First-principles data

compound & space group & case & functional & remark & result & observed \\
\hline
SrMg3Al2Si2O10F2 & C2 & - & hybrid DFT (HSE06) & - & magnetization M 0.00 μ_B/atom & - \\
Mg$_3$CrV$_2$F$_{12}$ & P$\bar{1}$ & - & DFT (r2SCAN) & - & rigidity modulus 38 GPa; Young's modulus 101 GPa & - \\
Nb$_2$Ge & I4/mcm & - & isotropic Eliashberg theory in PBEsol & - & isotropic Eliashberg T$_c$ 3.8 K & Nb2Ge (phase not stated): superconducting temperature 1.9 K \\
Mg$_2$BeB$_3$CN & P3m1 & - & DFT (r2SCAN) & - & magnetization M 0.00 μ_B/atom & - \\
Y$_2$BiO$_2$ & Cmce & - & r²SCAN+rVV10 & - & ρ 6.95 g cm⁻³; formation energy with respect to competing phases -67 meV per atom; E$_{coh}$ 6.36 eV per atom; electronic DOS g(E$_F$) 0.10 per eV per atom & - \\
Tb$_4$FeCr$_3$O$_{12}$ & P$\bar{1}$ & ($\bar{1}$12)-oriented surface & r²SCAN+rVV10 & - & specific surface energy 1.86 J/m2 & - \\
TiPtGa & P6$_3$/mmc & - & DFT (r2SCAN) & - & cell volume per atom 15.3 Å^3/atom & - \\
Sr$_4$SnTe$_5$ & C2/m & - & r²SCAN+rVV10 & - & magnetization M 0.00 μ_B/atom & - \\
BiInSe$_2$ & P6$_3$/mmc & - & hybrid DFT (HSE06) & without spin-orbit coupling & computed energy band gap 0.00 eV & - \\
NaIn$_5$Te$_8$ & I$\bar{4}$m2 & temperature: 600, bands: hse06, carriers: holes, doping: 19 & AMSET without the carriers' screening of phonons (r²SCAN's bands fitted to HSE06's, with spin-orbit coupling) & - & AMSET-calculated hole mobility μ$_h$ at 600 K 5 cm²/(V s); second-best-axis μ$_p$ at 600 K computed with AMSET 6 cm²/(V s); POP share of the total hole scattering rate at 600 K (pure crystal) 92 %; Fröhlich scattering rate for holes in the pristine material at 600 K 220.4 per ps; AMSET-calculated mobility at 600 K for a hole concentration of 10¹⁹ cm⁻³ 5 cm²/(V s); AMSET electrical conductivity at 600 K for a hole concentration of 10¹⁹ cm⁻³ 8 S/cm & - \\
TlLaO$_3$ & P6$_3$cm & - & DFT (r2SCAN) & without LO-TO splitting & highest-frequency Γ mode without LO–TO splitting 577 cm⁻¹ & - \\
CsGaTe$_2$ & C2/c & - & r²SCAN+rVV10 & - & cell volume per atom 39.6 Å^3/atom & - \\
Sn4S5 & I4/m & (101) surface & DFT (r2SCAN) & - & valence band maximum below the vacuum level 4.90 eV & - \\
AcNpO$_4$ & R$\bar{3}$m & - & r²SCAN+U & - & maximum phonon frequency ω$_{max}$ at the Gamma point (no NAC) 604 cm⁻¹; ratio of strongest-line to total infrared intensity (I$_{max}$/I$_{tot}$) 55 %; I$_{IR}$ of the most intense line 3177 km/mol per formula unit; total integrated infrared absorption intensity per unit volume 66.15 km/mol per Å³; frequency of the most intense IR-active mode 267 cm⁻¹ & - \\
Mo$_4$Al$_3$Ge$_5$ & P3$_2$12 & - & DFT (r2SCAN) & - & rigidity modulus 127 GPa; Young's modulus 308 GPa & - \\
Bi2CdSe2S2 & R-3m & - & r²SCAN+D4 & - & formation enthalpy -0.53 eV per atom & - \\
Sr$_4$La$_4$Al$_6$WSiO$_{24}$ & Cmmm & - & DFT (r2SCAN) & - & formation enthalpy -3.35 eV per atom & - \\
LiBaAlV$_2$Si$_3$O$_{12}$ & P2$_1$ & temperature: 300 & r²SCAN+U & without scattering by spins & largest eigenvalue of κ$_{lat}$ (r2SCAN+U, phonon BTE, T = 300 K) 4.41 W/(m·K); orientation-averaged κ$_{ph}$ at 300 K with all elements monoisotopic (Boltzmann transport, r2SCAN with a Hubbard U correction) 3.17 W/(m·K); a-axis lattice thermal conductivity κ$_{lat}$ at 300 K (r2SCAN+U, phonon BTE) 4.41 W/(m·K); r2SCAN+U phonon thermal conductivity in the b direction at 300 K from the Boltzmann transport equation 4.20 W/(m·K); lattice thermal conductivity along the c axis at 300 K (BTE, r2SCAN+U) 0.95 W/(m·K) & - \\
SnGeTeSe & Pmn2$_1$ & - & r²SCAN+rVV10 & - & cell volume per atom 27.3 Å^3/atom & - \\
ZrSiS & P4/nmm & - & DFT (r2SCAN) & - & formation enthalpy -1.36 eV per atom & - \\
NaBiS2 & C2/c & - & G0W0 with spin-orbit coupling & - & computed energy band gap 0.91 eV & NaBiS2 (alloy, Fm-3m): band gap 1.4 eV (nanostructure, optical absorption) \\
MoAlB MAB phase & - & - & DFT (r2SCAN) & - & formation enthalpy -0.48 eV per atom & formation enthalpy -132 kJ/mol, or -0.456 eV/atom (layered orthorhombic MoAlB, ceramic, 298 K, thermal analysis and calorimetry with literature data for MoB and Al) \\
HgCdAs4 & C2221 & - & r²SCAN+rVV10 & - & formation enthalpy -0.05 eV per atom & - \\
Si$_2$Te$_3$ & C2/m & - & hybrid DFT (HSE06) & - & computed energy band gap 2.49 eV & Si2Te3 (P-31c): band gap 2.2 eV \\